Computed values

| compound | symmetry | system | method | remark | result | observed |
|---|---|---|---|---|---|---|
| diamond cubic Si | - | - | GFN1-xTB (tight binding) | - | GH 46.84 GPa; Hill-averaged Young's modulus 118.5 GPa; elastic stiffness c11 129.1 GPa; elastic stiffness c12 61.46 GPa; elastic stiffness c44 58.24 GPa | shear modulus 66.5 GPa, Young's modulus 165 GPa, C11 165.64 GPa (diamond, single crystal), C12 63.9 GPa (diamond cubic, single crystal, 300 K, picosecond acoustics phonon imaging), C44 79.6 GPa (single crystal, 298 K, adiabatic) |
| GeSi13 | Cm | - | MACE-MPA-0 (machine-learned potential) | - | GH 48.35 GPa; Hill-averaged Young's modulus 121.9 GPa; Hill-averaged Poisson ratio 0.261; empirically estimated Vickers hardness 7.301 GPa; vL (polycrystal) 7.706 km s⁻¹; S-wave velocity of the polycrystalline material 4.382 km s⁻¹ | - |
| platinum cobalt nickel silicide (PtCoNiSi6) | No. 156 | - | SevenNet-0 (machine-learned potential) | - | GH 17.35 GPa; Hill-averaged Young's modulus 50.27 GPa; elastic stiffness c11 181.9 GPa; elastic stiffness c12 144.7 GPa; elastic stiffness c13 153.7 GPa; elastic stiffness c33 202.3 GPa | - |
| MoFe2Al intermetallic | No. 139 | - | SevenNet-l3i5 (machine-learned potential) | doubtful | GH 53.17 GPa; Hill-averaged Young's modulus 148.2 GPa; Hill-averaged Poisson ratio 0.394; vL (polycrystal) 6.249 km s⁻¹; S-wave velocity of the polycrystalline material 2.617 km s⁻¹; Debye temperature ΘD from the average sound velocity 379.2 K | - |
| indium gold antimonide (In2AuSb3) | No. 164 | - | PET-MAD-S 1.6 (machine-learned potential) | - | GH 8.84 GPa; Hill-averaged Young's modulus 24.95 GPa; elastic stiffness c11 60.61 GPa; elastic stiffness c12 46.44 GPa; elastic stiffness c13 37.46 GPa; elastic stiffness c33 61.04 GPa | - |
| Fe4Pd2AlBi intermetallic | No. 160 | - | PET-OMat-S (machine-learned potential) | - | GH 33.23 GPa; Hill-averaged Young's modulus 90.55 GPa; Hill-averaged Poisson ratio 0.362; vL (polycrystal) 4.066 km s⁻¹; S-wave velocity of the polycrystalline material 1.889 km s⁻¹; Debye temperature ΘD from the average sound velocity 256.9 K | - |
| CdZnSi2O6 | No. 146 | - | SevenNet-l3i5 (machine-learned potential) | - | GH 57.53 GPa; Hill-averaged Young's modulus 148.4 GPa; elastic stiffness c11 334.0 GPa; elastic stiffness c12 135.5 GPa; elastic stiffness c13 42.22 GPa; elastic stiffness c33 121.5 GPa | - |
| Zr2Ni2Ge3Si | Pm | - | MACE-MPA-0 (machine-learned potential) | - | GH 44.55 GPa; Hill-averaged Young's modulus 118.7 GPa; Hill-averaged Poisson ratio 0.333; vL (polycrystal) 4.978 km s⁻¹; S-wave velocity of the polycrystalline material 2.493 km s⁻¹; Debye temperature ΘD from the average sound velocity 331.8 K | - |
| indium gallium aluminum nitride (InGaAlN3) | No. 156 | - | DFT-PBEsol | - | GH 81.91 GPa; Hill-averaged Young's modulus 211.6 GPa; elastic stiffness c11 295.9 GPa; elastic stiffness c12 105.3 GPa; elastic stiffness c13 89.51 GPa | - |
| magnesium zinc tin oxide (Mg3ZnSn2O8) | No. 166 | - | MACE-MPA-0 (machine-learned potential) | - | GH 63.72 GPa; Hill-averaged Young's modulus 167.4 GPa; elastic stiffness c11 247.5 GPa; elastic stiffness c12 103.2 GPa; elastic stiffness c13 93.78 GPa; elastic stiffness c33 269.9 GPa | - |
| AuPd4 | R-3m | - | EAM (force field) | - | GH 42.43 GPa; Hill-averaged Young's modulus 118.2 GPa; elastic stiffness c11 252.4 GPa; elastic stiffness c12 155.5 GPa; elastic stiffness c13 144.1 GPa; elastic stiffness c33 271.7 GPa | - |
| nickel lead phosphide (NiPb3P4) | No. 121 | - | MACE-MPA-0 (machine-learned potential) | - | GH 5.74 GPa; Hill-averaged Young's modulus 16.59 GPa; elastic stiffness c11 55.39 GPa; elastic stiffness c12 49.86 GPa; elastic stiffness c13 47.52 GPa; elastic stiffness c33 60.32 GPa | - |
| magnesium cadmium mercury selenide (MgCdHgSe3) | No. 156 | - | PET-MAD-S 1.6 (machine-learned potential) | - | GH 15.39 GPa; Hill-averaged Young's modulus 41.67 GPa; elastic stiffness c11 73.07 GPa; elastic stiffness c12 37.87 GPa; elastic stiffness c13 32.63 GPa; elastic stiffness c33 76.16 GPa | - |
| zinc manganese oxide (Zn3MnO4) | No. 221 | - | MACE-MPA-0 (machine-learned potential) | - | GH 53.04 GPa; Hill-averaged Young's modulus 143.9 GPa; max. Γ phonon freq. (computed cell) 508.4 1/cm; Hill-averaged Poisson ratio 0.356; vL (polycrystal) 6.203 km s⁻¹; S-wave velocity of the polycrystalline material 2.931 km s⁻¹ | - |
| lanthanum iron aluminum oxide (La2FeAlO6) | No. 123 | - | MACE-MPA-0 (machine-learned potential) | - | GH 103.1 GPa; Hill-averaged Young's modulus 259.4 GPa; elastic stiffness c11 307.0 GPa; elastic stiffness c12 111.7 GPa; elastic stiffness c13 116.7 GPa; elastic stiffness c33 300.2 GPa | - |
| yttrium scandium indium nitride (YSc3InN5) | No. 65 | - | PET-OMat-S (machine-learned potential) | - | GH 120.6 GPa; Hill-averaged Young's modulus 294.1 GPa; max. Γ phonon freq. (computed cell) 616.9 1/cm; ΔE relative to the I4mm configuration 6.869 meV per atom; Hill-averaged Poisson ratio 0.219; vL (polycrystal) 7.877 km s⁻¹ | - |
| Li6AsPO8 | No. 195 | - | SevenNet-l3i5 (machine-learned potential) | - | GH 36.64 GPa; Hill-averaged Young's modulus 92.15 GPa; elastic stiffness c11 118.6 GPa; elastic stiffness c12 35.77 GPa; elastic stiffness c44 33.76 GPa; Hill-averaged Poisson ratio 0.258 | - |
| tantalum molybdenum carbide (Ta2MoC3) | No. 139 | - | PET-OMat-S (machine-learned potential) | - | GH 183.4 GPa; Hill-averaged Young's modulus 458.8 GPa; elastic stiffness c11 575.4 GPa; elastic stiffness c12 233.2 GPa; elastic stiffness c13 138.3 GPa; elastic stiffness c33 590.9 GPa | - |
| CoCu2Al2 intermetallic | No. 44 | - | MACE-MPA-0 (machine-learned potential) | - | GH 44.46 GPa; Hill-averaged Young's modulus 119.0 GPa | - |
| ordered AlP0.75As0.25 | No. 8 | - | MACE-MPA-0 (machine-learned potential) | - | GH 42.62 GPa; Hill-averaged Young's modulus 111.2 GPa; Hill-averaged Poisson ratio 0.304; empirically estimated Vickers hardness 6.436 GPa; vL (polycrystal) 7.500 km s⁻¹; S-wave velocity of the polycrystalline material 3.980 km s⁻¹ | - |
| Pb2SnGeS6 | Amm2 | - | MACE-MPA-0 (machine-learned potential) | doubtful: it relaxed to a cell whose proportions differ from the given one's by over 8% | GH 7.54 GPa; Hill-averaged Young's modulus 19.15 GPa; Hill-averaged Poisson ratio 0.270; vL (polycrystal) 2.386 km s⁻¹; S-wave velocity of the polycrystalline material 1.340 km s⁻¹; Debye temperature ΘD from the average sound velocity 140.5 K | - |
| HfGe4SiN8 | No. 12 | - | PET-OMat-S (machine-learned potential) | - | GH 143.6 GPa; Hill-averaged Young's modulus 348.2 GPa | - |
| InBPAs | No. 160 | - | DFT-r2SCAN | - | GH 50.17 GPa; Hill-averaged Young's modulus 125.4 GPa; elastic stiffness c11 136.7 GPa; elastic stiffness c12 46.12 GPa; elastic stiffness c13 44.61 GPa | - |
| MgGeN2 | No. 156 | - | DFT-PBEsol | - | GH 71.83 GPa; Hill-averaged Young's modulus 183.8 GPa; elastic stiffness c11 251.4 GPa; elastic stiffness c12 97.85 GPa; elastic stiffness c13 68.17 GPa | - |
| ordered Sc0.75Ga0.25N | No. 123 | on the lattice of Sc3InN4 | DFT-r2SCAN | - | GH 127.4 GPa; Hill-averaged Young's modulus 301.7 GPa; elastic stiffness c11 370.1 GPa; elastic stiffness c12 15.44 GPa; elastic stiffness c13 104.3 GPa | - |
| tungsten vanadium silicide (W2VSi3) | No. 8 | - | PET-OMAD-S (machine-learned potential) | - | GH 113.6 GPa; Hill-averaged Young's modulus 288.3 GPa; Hill-averaged Poisson ratio 0.269; vL (polycrystal) 5.977 km s⁻¹; S-wave velocity of the polycrystalline material 3.360 km s⁻¹; Debye temperature ΘD from the average sound velocity 463.7 K | - |
| AuSbV2O7 | No. 5 | - | PET-MAD-S 1.6+D3(BJ) (machine-learned potential) | - | GH 23.54 GPa; Hill-averaged Young's modulus 57.90 GPa; Hill-averaged Poisson ratio 0.230; vL (polycrystal) 3.453 km s⁻¹; S-wave velocity of the polycrystalline material 2.045 km s⁻¹; Debye temperature ΘD from the average sound velocity 277.9 K | - |
| NaBO2 | No. 14 | - | SevenNet-l3i5 (machine-learned potential) | - | GH 18.17 GPa; Hill-averaged Young's modulus 46.98 GPa; Hill-averaged Poisson ratio 0.292; vL (polycrystal) 5.550 km s⁻¹; S-wave velocity of the polycrystalline material 3.006 km s⁻¹; Debye temperature ΘD from the average sound velocity 418.6 K | - |
| potassium barium ruthenium oxide (KBa3Ru2O9) | No. 194 | - | MACE-MPA-0 (machine-learned potential) | - | GH 29.66 GPa; Hill-averaged Young's modulus 76.63 GPa; elastic stiffness c11 106.3 GPa; elastic stiffness c12 48.10 GPa; elastic stiffness c13 34.22 GPa; elastic stiffness c33 107.0 GPa | - |
| lead aluminum niobium oxide (Pb2AlNbO6) | No. 123 | - | SevenNet-l3i5 (machine-learned potential) | - | GH 90.69 GPa; Hill-averaged Young's modulus 230.0 GPa; elastic stiffness c11 297.4 GPa; elastic stiffness c12 99.50 GPa; elastic stiffness c13 109.6 GPa; elastic stiffness c33 256.7 GPa | - |
| Ir2PtPdSi4 | Pm | - | PET-MAD-S 1.6 (machine-learned potential) | - | GH 101.5 GPa; Hill-averaged Young's modulus 256.1 GPa; Hill-averaged Poisson ratio 0.262; vL (polycrystal) 5.255 km s⁻¹; S-wave velocity of the polycrystalline material 2.983 km s⁻¹; Debye temperature ΘD from the average sound velocity 404.6 K | - |
| NbTiSiGe | No. 47 | - | PET-OMAD-S (machine-learned potential) | - | GH 52.44 GPa; Hill-averaged Young's modulus 140.4 GPa; Hill-averaged Poisson ratio 0.339; vL (polycrystal) 5.763 km s⁻¹; S-wave velocity of the polycrystalline material 2.845 km s⁻¹; Debye temperature ΘD from the average sound velocity 381.6 K | - |